Computed values

cesium bismuthide (Cs3Bi) in Fm-3m, #225, with the lattice vectors of Cs3Sb; WC; m_h* (harmonic average over directions) 0.636 m_0
NaNiW2O8 in P-3m1, #164; PBE+U; formation enthalpy -1.8 eV per atom
titanium carbide (TiC) in P3m1, #156, 4.5 GPa; DFT-PBE; crystal density 4.473 g/cm3; average distance from each atom to its closest neighbor 2.039 Å; mean bond length between the Ti site and its 4 nearest neighbours 2.090 Å [expt.: TiC (Fm-3m) at ambient pressure: density = 4.9 g/cm³ (fibre)]
SiGe in P3m1, #156, +2% biaxial strain parallel to (10-10); DFT-r2SCAN; theoretical bandgap energy 0.4 eV [expt.: Si0.5Ge0.5 (alloy, amorphous): optical gap = 1.45 eV (film, hydrogenated a-Si,Ge:H, about 50 at.% Ge, glow discharge, Tauc plot)]
MgAl in Fd-3m, #227; EAM (force field); ΔE relative to the R-3m configuration 0.236 meV per atom
RuPdNi2Si8 in P4/mmm, #123; PET-OMat-S (machine-learned potential); elastic stiffness coefficient c44 38.70 GPa; polycrystalline Poisson's ratio ν (Hill average) 0.404; polycrystalline P-wave velocity 5.968 km/s; isotropic aggregate V_S 2.397 km/s; elastic-constant Debye temperature T_D 332.1 K
B2NP in P-6m2, #187; r2SCAN+D3(BJ) (remark: without LO-TO splitting); top zone-centre optical mode 1367 cm-1
Sn3Ge in C2/c, -1.2% biaxial strain in the (001) plane; DFT-PBEsol; density of states within about 0.2 eV of the Fermi energy 0.499 states/eV per atom; mean in-plane normal stress in the tension-positive convention -1.113 GPa
In4Se3S in Pm-3m, #221, +3% [111] uniaxial strain, lateral dimensions fixed; DFT (LDA) (remark: doubtful); ΔE vs. the undeformed cell 4.993 meV per atom
Pb2TiTaO6 in P4/mmm, #123, -0.5% uniaxial strain parallel to [100]; TPSS; density of states within about 0.2 eV of the Fermi energy 0.287 states/eV per atom; degree of spin polarisation around E_F 24.84 %
Si2GeSn in P-4m2; DFT-r2SCAN (remark: without LO-TO splitting); top zone-centre optical mode 382 cm-1
Ti2Co3Ag in R-3m; optB88-vdW; density of states within about 0.2 eV of the Fermi energy 1.622 states/eV per atom; degree of spin polarisation around E_F -39.22 %; largest local magnetic moment (spin contribution) 1.029 Bohr magnetons
antifluorite magnesium plumbide; MACE-MPA-0 (machine-learned potential); formation enthalpy 0.0 eV per atom [expt.: formation enthalpy = -0.182 eV/atom]
c-zirconia, 8 GPa; rigid-ion Morse (force field); atomic volume 11 A^3/atom [expt.: ZrO2 (Fm-3m) at ambient pressure: volume = 11.34 Å³/atom (diffraction)]
RbZn4As3 in P4/mmm, #123, +0.75% biaxial strain parallel to (001); DFT-PBE; strain perpendicular to the (001) plane -0.539 %
zinc-blende SnGe; DFT-PBE; atomic volume 31 A^3/atom